r2SCAN predicts that TiO2 (Pmmm) has an incompressibility of 175 GPa. When TiO2 (rutile, P42/mnm) is measured, the bulk modulus is 211 GPa.
r2SCAN predicts that the lanthanum titanium sulfide LaTiS₃ (Pnma, No. 62) has a crystallographic density Dx of 4.62 g/cc, a decomposition energy (negative if stable) of 15 meV/atom and a cohesive energy Ec of 5.56 eV/atom.
HSE06 gives scheelite-type CaMoO4 (I41/a) a calculated bandgap energy of 4.88 eV. Experiment gives it a band gap of 4.5 eV (tetragonal scheelite, single crystal, optical absorption).
r2SCAN predicts that Sn at infinite dilution in Ni₈Ir₁₈Sn intermetallic (Immm, No. 71) (remark: with the Sn on Ir) has an impurity solution enthalpy of 0.13 eV, a dopant solution enthalpy ΔH_sol at the solid solubility limit of 0.64 eV, a volume change per dopant atom of 5.0 Å³ and an Eb (solute–vacancy) of 0.20 eV.
r2SCAN gives Ba2GeSiN4 (Cmc21) an incompressibility of 100 GPa.
G0W0 from r2SCAN (with r2SCAN's spin-orbit coupling added) gives KMg₂HTe₂ (P4/mmm, No. 123) a calculated spin-orbit-corrected G0W0 minimum direct gap of 3.46 eV and a calculated offset of the smallest direct gap above the band gap in G0W0 with SOC of 0.12 eV.
r2SCAN+rVV10 predicts that 1T-PtSe2 (P-3m1) has a total magnetic moment per atom of 0.00 μ_B/atom.
r2SCAN predicts that the (211) facet of LaMg₈ intermetallic (I4/mmm, No. 139) has a work function of 3.44 eV.
r2SCAN gives InAs3O9 (P-6c2) a ΔHf of -1.34 eV/atom.
r2SCAN predicts that CsAl2Hf2F15 (C2) (remark: with most of the surface rearranged) has a Wulff-averaged surface energy of 0.41 J m-2 and a proportion of the equilibrium particle surface occupied by the dominant facet type of 38 %.
r2SCAN predicts that Rb2MgBr2Cl2 (I4/mmm) has a ΔHf of -2.03 eV/atom.
HSE06+D3 predicts that lithium hexafluorobismuthate (R-3, No. 148) has a cell volume per atom of 12.5 Å³ per atom.